Computed values

According to DFT (LDA), Hf2NiAg (space group Fm-3m, No. 225) has a formation enthalpy of -0.13 eV/atom. According to DFT-r2SCAN, YScGe2 (space group Amm2) has a formation enthalpy of -0.92 eV/atom. According to DFT-PBEsol, SrCo2As2 (space group I4/mmm) has a formation enthalpy of -0.65 eV/atom. At the DFT (LDA) level, HfTi2SiO8 (space group Cmm2, No. 35) (remark: doubtful: it includes the strain energy of another functional's geometry) shows a formation enthalpy of -3.42 eV/atom. At the TM level, InGaSb (space group P63/mmc, No. 194) shows a formation enthalpy of 0.00 eV/atom. At the DFT-HSE06 level, ordered Zr0.75Ti0.25Si (space group Cm, No. 8) shows a formation enthalpy of -0.95 eV/atom. At the DFT (LDA) level, Sc2InAlGaN5 (space group Cm, No. 8) shows a formation enthalpy of -1.28 eV/atom. At the DFT-HSE06 level, Sr2AgHg (space group Amm2) shows a formation enthalpy of -0.40 eV/atom. According to MS-B86bl, La2Pt2Hg (space group Immm, No. 71) (remark: doubtful: it includes the strain energy of another functional's geometry) has a formation enthalpy of -0.94 eV/atom. At the r2SCAN+D3(BJ) level, BaRaCaSeO6 (space group F-43m, No. 216) shows a formation enthalpy of -2.40 eV/atom. At the DFT (LDA) level, MgGa2Se2STe (space group P1, No. 1) shows a formation enthalpy of -0.72 eV/atom. At the TM level, MgAgCu2 (space group P4/mmm, No. 123) shows a formation enthalpy of 0.00 eV/atom. At the r2SCAN+D3(BJ)-ATM level, Ca3V2O8 (space group C2/m, No. 12) shows a formation enthalpy of -3.10 eV/atom. Measurements on Ca3V2O8 (R3c) find a formation enthalpy of -3780 kJ/mol (298 K, thermochemical tables). According to DFT-r2SCAN, Ca3Cd2 (space group P-3m1) has a formation enthalpy of -0.25 eV/atom. At the PET-OMAD-S (machine-learned potential) level, HfZrVN2 (space group R3m, No. 160) shows a formation enthalpy of -1.44 eV/atom. At the DFT-HSE06 level, Zr2B (space group R3m, No. 160) (remark: doubtful: it includes the strain energy of another functional's geometry) shows a formation enthalpy of -0.52 eV/atom.